NbCrMo2C2N2 (No. 164), uniaxially strained by +3% along [11-20], zero transverse strain by r2SCAN meta-GGA → near-Fermi-level density of states (DOS, window half-width ≈ 0.4 eV) 0.410 states/eV per atom, strain energy 15.03 meV per atom, uniaxial normal stress (compression negative) 15.84 GPa
Co2SbAsO6 (Cmcm) by r2SCAN meta-GGA → maximum atom-resolved spin moment 2.680 μB
Cu2SiS4 (I-42m) by MACE-MPA-0 (machine-learned potential) (remark: doubtful: it relaxed to a cell whose proportions differ from the given one's by over 8%) → C44 26.99 GPa, Poisson's ratio from the Hill-averaged bulk and shear moduli 0.304, longitudinal acoustic velocity (polycrystalline average) 4.317 km/s, aggregate shear-wave velocity V_S 2.290 km/s, Debye temperature from elastic wave velocities 282.2 K
TiZnGa2 (No. 123) by GGA-PBEsol → ΔH_f -0.4 eV/atom
Mo4IrCoSi2 (No. 115) by HSE06 hybrid DFT → ΔH_f -0.1 eV/atom
MgBeZn2S4 (No. 121) by r2SCAN meta-GGA → hole eff. mass (directional harmonic avg.) 0.500 m_0
EuCu4Sn2 (No. 140) by PBEsol+SOC → near-Fermi-level density of states (DOS, window half-width ≈ 0.4 eV) 0.948 states/eV per atom, maximum atom-resolved spin moment 6.505 μB, maximum absolute site-resolved orbital moment m_orb 0.444 μB
MnMo (P4/nmm), on the lattice of MnCr by BEEF-vdW → near-Fermi-level density of states (DOS, window half-width ≈ 0.2 eV) 1.171 states/eV per atom, Fermi velocity averaged over the Fermi surface 2.518 10⁵ m/s, spin polarization near E_F 43.27 %, maximum atom-resolved spin moment 1.000 μB
Ag2Cu4Pt (Imm2), +3.6% uniaxial strain along [100] by PET-OMAD-S (machine-learned potential) → volume 14 Å³ per atom
BaCu2O2 (No. 141), under biaxial strain of -1.5% in the (110) plane by PET-OMAD-S (machine-learned potential) → volume 16 Å³ per atom [observed: unstrained BaCu2O2 (I41/amd): volume 16.48 Å³/atom (diffraction)]
ScAl4N5 (No. 71), under biaxial strain of -3.6% in the (001) plane by LAK → hole eff. mass (directional harmonic avg.) 0.577 m_0, strain energy 49.62 meV per atom, mean in-plane stress (negative in compression) -26.03 GPa
B-type Sc2O3 (C2/m), at 1.5 GPa by HSE12s → computed E_gap 5.6 eV [observed: Sc2O3 (cubic, Ia-3) at ambient pressure: band gap 6.0 eV]
C24H20ClNO2S2 (No. 2) by vdW-DF-cx (remark: doubtful: it includes the strain energy of another functional's geometry) → ΔH_f 0.0 eV/atom
CsPrS2 (No. 166), under 1 GPa by BEEF-vdW (remark: doubtful: the cells may be in different spin or electronic states, so their differences needn't come from the stated change) → near-Fermi-level density of states (DOS, window half-width ≈ 0.2 eV) 1.134 states/eV per atom, Fermi velocity averaged over the Fermi surface 0.640 10⁵ m/s, maximum atom-resolved spin moment 1.971 μB
TaNbWMo (No. 129) by GGA-PBEsol → volume 16 Å³ per atom
TaNbI6Br2 (C2), -1.5% uniaxial strain along [010] by r2SCAN+D3(BJ) (remark: doubtful) → hole eff. mass (directional harmonic avg.) 0.687 m_0
Ta3Pd (Pm-3n) by HSE06 hybrid DFT → bulk modulus B_0 222 GPa
V2MoO8 (No. 35), +0.75% uniaxial strain parallel to [100] by DD-r2SCANH → computed direct band gap 2.726 eV
BaMoAsO6 (No. 163) by GGA-PBEsol (remark: doubtful) → energy relative to the ordered P312 structure -0.271 meV per atom
Pd12CoSn3 (P4/mmm) by MACE-MPA-0 (machine-learned potential) → Hill-averaged shear modulus G_H 55.60 GPa, Young's modulus E in the Hill approximation 148.2 GPa, C11 200.1 GPa, C12 120.0 GPa, C13 123.8 GPa, C33 194.8 GPa
Ti2TaNbCu2Al10 (No. 139) by r2SCAN meta-GGA → near-Fermi-level density of states (DOS, window half-width ≈ 0.4 eV) 0.618 states/eV per atom, Hill-averaged shear modulus G_H 76.95 GPa, Young's modulus E in the Hill approximation 190.5 GPa, C11 301.7 GPa, C12 27.24 GPa, C13 60.04 GPa
CrN (No. 186) by GGA-PBEsol → ΔH_f -0.7 eV/atom [observed: CrN (Fm-3m): formation enthalpy -121 kJ/mol (298 K)]
TiCrNb16 (C2/m) by mBEEF → near-Fermi-level density of states (DOS, window half-width ≈ 0.4 eV) 1.369 states/eV per atom
Sc2GeO4 (No. 166) by HSE06 hybrid DFT → computed E_gap 3.1 eV
Fe3Au8 (No. 12) by SevenNet-l3i5 (machine-learned potential) (remark: doubtful: it relaxed to a cell whose proportions differ from the given one's by over 8%) → bulk modulus B_0 137 GPa
CsCl-type RhIn (No. 221), under biaxial strain of -0.5% in the (110) plane by HSE06 hybrid DFT → computed E_gap 0.0 eV
MgCd3S2Se2 (No. 160), +3% biaxial strain in (0001), no Poisson relaxation by r2SCAN meta-GGA → strain energy 18.24 meV per atom, mean in-plane stress (negative in compression) 4.596 GPa
Ca4Ti3O10 (No. 139) by r2SCAN meta-GGA → volume 12 Å³ per atom
Zn3STe2 (No. 21), under biaxial strain of -1.5% in the (001) plane by r2SCAN meta-GGA → strain energy 3.701 meV per atom, mean in-plane stress (negative in compression) -1.639 GPa
TiMnO4 (No. 14) by r2SCAN meta-GGA → volume 10 Å³ per atom
Nb2SeS (Cm), +1% biaxial strain in the (001) plane by GGA-PBEsol → volume 16 Å³ per atom
Y3As2Bi (No. 164), P-3m1 configuration, 33% heteroatomic pairs by GGA-PBEsol → near-Fermi-level density of states (DOS, window half-width ≈ 0.4 eV) 0.240 states/eV per atom